Experiment gives Bi2 Ce1 Li3 (P-3m1) a volume of 23.63 Å³/atom (200 K, diffraction). Bi2 Ce1 Li3 (P-3m1, no. 164) was studied in r2SCAN+rVV10, where its volume equals 24 Å³ per atom.

The neutral O vacancy in orthorhombic perovskite neodymium scandate was studied in r²SCAN (remark: 4f moments left out), where its change of the net moment by a vacancy equals 0.00 μB.

thallium tetracyanoborate (I41/a, no. 88) was studied in r2SCAN+rVV10, where its depth of the self-trapped hole's level equals 2.41 eV and its hole self-trapping energy equals 1.108 eV.

Within r²SCAN, Fe3 Mn13 (Amm2, no. 38) is found to have a density of 6.79 g/cm³, an energy above competing phases of 45 meV/atom, a cohesive energy of 3.45 eV/atom and a states at Fermi level of 0.65 per eV per atom.